First-principles data

NbPtSe2Te2 [Pm, #6]
functional: TPSS
density of states within about 0.2 eV of the Fermi level: 0.611 states/eV per atom

NaAgO [I4/mmm, #139], +1% uniaxial strain along [001]
functional: PBE
volume: 18.0 Å³/atom
observed: unstrained NaAgO (I4/mmm): volume 17.43 Å³/atom (diffraction)

ordered Hf0.5Zr0.5SiO4 [I-4m2, #119], -1.5% biaxial strain in the (001) plane
functional: PBEsol
strain normal to the (001) plane: 1.025 %

CeOS [F-43m]
functional: LDA
lattice constant a: 5.973 Å
density: 5.866 g/cm³
mean distance to the nearest neighbour: 2.586 Å

ZrPdS4 [P2/m, #10], -1.2% biaxial strain in the (100) plane
functional: r2SCAN+rVV10
lowest optical phonon at the zone centre (negative if imaginary): -80.54 cm⁻¹

SrMg2CO [P3m1, #156]
functional: PBE
computed band gap: 0.00 eV

GeTi2O6 [C2, #5]
functional: MACE-MPA-0+D3(BJ) (machine-learned potential)
bulk modulus: 14 GPa

ordered CdSe0.5Te0.5 [R-3m, #166]
functional: PBE
density: 6.900 g/cm³
mean distance to the nearest neighbour: 2.928 Å
lattice constant a: 4.161 Å
mean distance from the Cd site to its 6 nearest neighbours: 2.963 Å

Au2BiAlO4 [P-3m1, #164]
functional: vdW-DF-cx
remark: doubtful: it includes the strain energy of another functional's geometry
formation energy: -1.20 eV/atom

MgBi [P-6m2, #187], -2% biaxial strain in the (0001) plane
functional: RPBE
density of states within about 0.2 eV of the Fermi level: 0.511 states/eV per atom
mean Fermi velocity: 10.69 10⁵ m/s

BaSrMn2O6 [Fm-3m]
functional: PBEsol
remark: not the ground state
formation energy: -2.28 eV/atom

Sr2RuSnO6 [I4/m, #87]
functional: RPBE
density of states within about 0.2 eV of the Fermi level: 0.500 states/eV per atom
spin polarisation near the Fermi level: -99.95 %
largest spin moment on one atom: 1.402 μB